Crystal, Symmetry, System, expt., Functional, Remark, Result
B2Co3Ni, "Fmm2, No. 42", -, -, DFT-PBE, -, formation energy per atom -0.23 eV per atom
HfZrS3O, Amm2, -, -, SevenNet-0 (machine-learned potential), -, formation energy per atom -1.90 eV per atom
Ga2S2Te, I41md, "Sn substituting for Ga, 1 in 12", -, vdW-DF-C09, -, total spin magnetic moment of the cell 0.990 Bohr magnetons; largest on-site spin moment 0.355 Bohr magnetons
Rh3Al, P63/mmc, "neutral Rh vacancy, 24-atom cell, Rh-rich", -, PET-OMat-S (machine-learned potential), -, formation energy 1.46 eV
rock-salt CdS, "Fm-3m, No. 225", "Cu substitutional on Cd (Cu_Cd), 1 in 16", -, DFT (LDA), doubtful: it includes the strain energy of another functional's geometry, substitution energy E_sub 1.28 eV
Hg3SeTe2, "P3m1, No. 156", "neutral H interstitial (H_i), 24-atom cell, from the pure elements", -, DFT-PBEsol, -, formation energy 0.79 eV
Al2AsP, "P3m1, No. 156", "Ge substitutional on P (Ge_P), under +1.2% of biaxial strain in the (0001) plane, 1 in 9", -, DFT-PBE, -, substitution energy E_sub 2.26 eV
CHf2N, "P4/mmm, No. 123", -, -, DFT-r2SCAN, -, D(E) averaged from about 0.4 eV below to about 0.4 eV above EF 0.210 states/eV per atom; isotropic shear modulus μ (Hill approximation) 203.0 GPa; isotropic Young's modulus in the Voigt–Reuss–Hill (VRH) scheme 485.3 GPa; HfN–HfC mixing energy (Fm-3m endmembers as reference) -74.41 meV atom⁻¹; Poisson's ratio from the Hill-averaged bulk and shear moduli 0.195; polycrystalline longitudinal sound velocity 6.370 km/s
CaI6Mg2, "C2/m, No. 12", -, -, PBE+D3(BJ), -, formation energy per atom -1.58 eV per atom
Ge6Ni5Pd3Si2, "Pm, No. 6", -, -, PET-OMat-S (machine-learned potential), -, compression modulus 132 GPa
La2Pd4Zn3Ge3, P6/mmm, -, -, PET-OMat-S (machine-learned potential), -, formation energy per atom -0.64 eV per atom
Mo3S6Se2W, "P3m1, No. 156", "neutral Mo vacancy defect (Vac_Mo) (site 1 of 3), 36-atom cell", -, DFT-PBE, "doubtful: the moment doesn't fit the electron count, so bands are partly filled on this k-mesh", total spin magnetic moment of the cell 1 Bohr magnetons; largest on-site spin moment 0.187 Bohr magnetons
AlGaInO6Sc, "R3, No. 146", "Hg substitutional on Al (Hg_Al), 1 in 4", -, vdW-DF-C09, "doubtful: a missing or small moment may come from starting with too little spin, or none", total spin magnetic moment of the cell 0.000 Bohr magnetons; largest on-site spin moment 0.000 Bohr magnetons
Hf2S6Sn, "C2/m, No. 12", "isolated sheet, 1 layer", -, optB88-vdW, -, cleavage energy Ecl 0.37 J/m2
Nb5Te4, "I4/m, No. 87", "neutral Te vacancy defect (Vac_Te), 27-atom cell, Te-rich", -, DFT-PBEsol, -, formation energy 3.20 eV
AsP, "R3m, No. 160", -, -, DFT (LDA), -, cell volume per atom 17.9 Å³/atom
AsGaInP, "P3m1, No. 156", "(11-20)-oriented surface, 4.1 Å film", -, DFT-PBE, -, conduction band minimum below the vacuum level 3.76 eV
SnGeSiN4, I212121, "Ce substituting for Sn, 1 in 4", -, DFT-PBEsol, -, lattice parameter a 6.970 Å; lattice constant b 6.420 Å; lattice parameter c 7.289 Å; average nearest-neighbor distance at the 4-coordinate dopant site 2.210 Å
SnPtSe4, P2/m, "sheet, 1 layer", -, DFT (LDA), -, IP 5.60 eV
In2SSe, "P3m1, No. 156", "isolated sheet, 1 layer", -, PBE+D4, doubtful, IP 6.30 eV
CoFeMn, "Fmm2, No. 42", "(100)-oriented surface, 4.1 Å film", -, DFT-PBE, doubtful: it includes the strain energy of another functional's geometry, surface energy γ 2.48 J/m2
rutile GeO2, P42/mnm, "(100) surface, 4.5 Å film", "bulk GeO2 (rutile, P42/mnm): band gap = 4.68 eV", DFT-PBE, -, calculated band gap 2.46 eV
Cd5S3SeTe, "R3m, No. 160", "As substitutional on Te (As_Te), 1 in 4", -, DFT-PBEsol, -, lattice parameter a 4.208 Å; lattice parameter c 52.28 Å; average nearest-neighbor distance at the 4-coordinate dopant site 2.561 Å; volumetric strain based on volume per atom -1.390 %
GeNiPtSi, "Pmc2_1, No. 26", "(010)-oriented surface, 5.9 Å film", -, DFT-PBEsol, -, D(E) averaged from about 0.2 eV below to about 0.2 eV above EF 0.489 states/eV per atom
AlGaO3, "R3m, No. 160", "(11-20)-oriented surface, 10.8 Å film", "AlGaO3 (alloy, R-3c): band gap = 6.45 eV (film, XPS energy-loss onset)", HSE06@PBE, -, calculated smallest direct gap 4.079 eV
CCsNO, "Pnma, No. 62", -, -, HSE06@PBE, -, calculated smallest direct gap 5.880 eV
HgPt3, "Pm-3m, No. 221", -, -, DFT-r2SCAN, -, lattice parameter a 4.038 Å
C5HfSi4, "I-4, No. 82", "(100)-oriented surface, 7.1 Å film", -, DFT-PBE, -, conduction band minimum below the vacuum level 5.01 eV
Mg5Pb, "P-62m, No. 189", "In substitutional on Mg (In_Mg) (next to 10 Mg and 2 Pb), 1 in 30", -, optB88-vdW, doubtful: it includes the strain energy of another functional's geometry, substitution energy E_sub -0.08 eV
SeTi, "Pnma, No. 62", -, -, DFT-r2SCAN, -, D(E) averaged from about 0.4 eV below to about 0.4 eV above EF 0.579 states/eV per atom
SSeW, -, "neutral S vacancy defect (Vac_S) in a sheet, 36-atom cell", -, HSE06@PBE, doubtful, IP 5.91 eV
NaLiY2Se4, C2/m, "(010) surface, 10.1 Å film", -, DFT-PBEsol, -, IP 4.67 eV